{"formula": "Al3B3N4Sb2", "sg": "Cm", "xc": "DFT (LDA)", "calculated E_g [eV]": 0.00}
{"formula": "indium oxide bromide", "sg": "Pmmn", "case": "+3% uniaxial strain along [010]", "xc": "GW (G0W0 from PBE)", "calculated E_g [eV]": 3.43}
{"formula": "ZnMgCaN2", "sg": "P2/c", "xc": "DFT (PBEsol)", "calculated E_g [eV]": 1.24, "experiment": "ZnMgCaN2 (alloy, P-3m1): band gap = 2.45 eV (300 K, band-to-band photoluminescence peak)"}
{"formula": "ordered Cs0.5Na0.5Cl", "sg": "R-3m", "case": "+3% biaxial strain in the (0001) plane, other dimensions held", "xc": "DFT (LDA)", "calculated E_g [eV]": 4.36}
{"formula": "Ga2Ag2Ce", "sg": "I4/mmm", "xc": "SCAN", "calculated E_g [eV]": 0.00}
{"formula": "AlBa3PO7", "sg": "P63mc", "xc": "HSE06@PBE", "calculated E_g [eV]": 4.95}
{"formula": "hafnium(IV) sulfide", "case": "sheet, +2% uniaxial strain along a shortest lattice vector, other dimensions held", "xc": "GLLB-SC", "calculated E_g [eV]": 2.59}
{"formula": "wurtzite cadmium monosulfide", "case": "+1% biaxial strain in the (0001) plane", "xc": "DFT (PBEsol)", "calculated E_g [eV]": 1.08, "experiment": "unstrained CdS (P63mc): band gap = 2.42 eV (bulk)"}
{"formula": "gamma-calcium orthosilicate", "sg": "Pnma", "case": "+2% biaxial strain in the (100) plane", "xc": "HSE06@PBE", "calculated E_g [eV]": 5.97}
{"formula": "zirconium monosilicide", "sg": "Fm-3m", "case": "on the lattice of ZrAs", "xc": "DFT (PBEsol)", "calculated E_g [eV]": 0.00, "experiment": "unstrained ZrSi (B27, Pnma): band gap = 0 eV (metallic, no gap)"}
{"formula": "alpha-quartz germanium(IV) oxide", "sg": "P3121", "xc": "hybrid DFT (HSE06)", "calculated E_g [eV]": 5.34, "experiment": "band gap = 6.6 eV (hexagonal, quartz type)"}
{"formula": "MgZn2O3", "sg": "P3m1", "case": "P3m1 order with 33% unlike pairs", "xc": "DFT (PBEsol)", "calculated E_g [eV]": 1.20, "experiment": "MgZn2O3 (alloy, P63mc): band gap = 3.99 eV (film, optical transmission)"}
{"formula": "ordered Cd0.5Zn0.5Se0.5Te0.5", "sg": "P3m1", "case": "+1% biaxial strain in the (0001) plane, other dimensions held", "xc": "hybrid DFT (HSE06)", "calculated E_g [eV]": 0.48}
{"formula": "perite BiPbO2Cl", "xc": "DFT (PBE)", "calculated E_g [eV]": 2.10, "experiment": "optical gap = 2.45 eV (at an unstated temperature, by diffuse reflectance, on a powder)"}
{"formula": "ordered Ga0.75Al0.25As", "sg": "Cm", "xc": "HSE06@PBE", "calculated E_g [eV]": 1.47, "experiment": "Ga0.75Al0.25As (alloy, F-43m): band gap = 1.81 eV (film, 300 K, direct, reflectivity)"}
{"formula": "zinc germanium diarsenide", "sg": "R3m", "case": "+3.6% shear strain between [1-100] and [0001]", "xc": "rSCAN", "calculated E_g [eV]": 0.00, "experiment": "unstrained ZnGeAs2 (chalcopyrite, I-42d): band gap = 1.15 eV (300 K)"}
{"formula": "SnHfZn2O6", "sg": "R3", "case": "at 4 GPa", "xc": "HSE06@PBE", "calculated E_g [eV]": 4.70}
{"formula": "ordered WSnS2.5Te1.5", "sg": "P3m1", "xc": "LAK", "calculated E_g [eV]": 0.00}
{"formula": "PtPdTe2", "sg": "P-3m1", "case": "at 3 GPa", "xc": "DFT (PBE)", "calculated E_g [eV]": 0.00}
{"formula": "NiMnCs2I6", "sg": "P-3m1", "xc": "B3LYP", "calculated E_g [eV]": 2.57}
{"formula": "ordered Sc0.5Al0.5N", "sg": "R-3m", "xc": "GW (G0W0 from PBE)", "calculated E_g [eV]": 1.96}
{"formula": "SnW2TaSe3S5", "sg": "P3m1", "xc": "PBE+D3(BJ)", "calculated E_g [eV]": 0.00}
{"formula": "In2Pt", "sg": "Fm-3m", "case": "on the lattice of PtSn2", "xc": "DFT (LDA)", "calculated E_g [eV]": 0.00}
{"formula": "rock-salt yttrium monoselenide", "case": "-2% biaxial strain in the (001) plane", "xc": "DFT (PBEsol)", "calculated E_g [eV]": 0.00, "experiment": "unstrained YSe (Fm-3m): band gap = 0 eV (a metal, no gap)"}
{"formula": "lithium aluminium oxide", "sg": "R3m", "xc": "optB88-vdW", "calculated E_g [eV]": 5.36}
{"formula": "ordered GaAs0.6Sb0.4", "sg": "Cm", "xc": "DFT (PBE)", "calculated E_g [eV]": 0.15, "experiment": "GaAs0.6Sb0.4 (alloy, F-43m): band gap = 0.95 eV (298 K, E0 transition; flash-evaporated films and bulk samples, optical measurement)"}
{"formula": "MgZn", "sg": "P-6m2", "case": "+1.5% biaxial strain in the (0001) plane, other dimensions held", "xc": "DFT (LDA)", "calculated E_g [eV]": 0.00, "experiment": "unstrained MgZn (oP4 (AuCd type), Pmma): band gap = 0 eV (a metal, no gap)"}
{"formula": "TiGeO4", "sg": "Cmmm", "xc": "GW (G0W0 from PBE)", "calculated E_g [eV]": 2.88}
{"formula": "PtCoSi2", "sg": "Pmc21", "case": "+2.25% biaxial strain in the (001) plane, other dimensions held", "xc": "vdW-DF-cx", "calculated E_g [eV]": 0.00}
{"formula": "ordered Cd0.5Hg0.5S", "sg": "R3m", "case": "+2.4% biaxial strain in the (0001) plane, other dimensions held", "xc": "revPBE", "calculated E_g [eV]": 0.19}
{"formula": "rhodochrosite (manganous carbonate)", "sg": "R-3c", "case": "-1% uniaxial strain along [11-20]", "xc": "PBE+U", "calculated E_g [eV]": 3.83}
{"formula": "AlGa2BAs4", "sg": "Pm", "case": "+1.5% uniaxial strain along [100]", "xc": "MS2", "calculated E_g [eV]": 0.80}